Simulation summary

[r²SCAN] tetragonal AuGaSn (space group P4/nmm, no. 129): net magnetic moment μ = 0.00 μ_B/atom
[r2SCAN+rVV10] NiMnSe2 (space group R3m): net magnetic moment μ = 0.79 μ_B/atom
[rev-vdW-DF2] tetragonal Na2RhH2 (space group I4/mmm, no. 139): cell volume per atom = 13.0 Å³/atom
[HSE] trigonal CaMg2Sb2 (space group P-3m1, no. 164): cell volume per atom = 28.5 Å³/atom; vs lab value: volume = 28.51 Å³/atom (diffraction)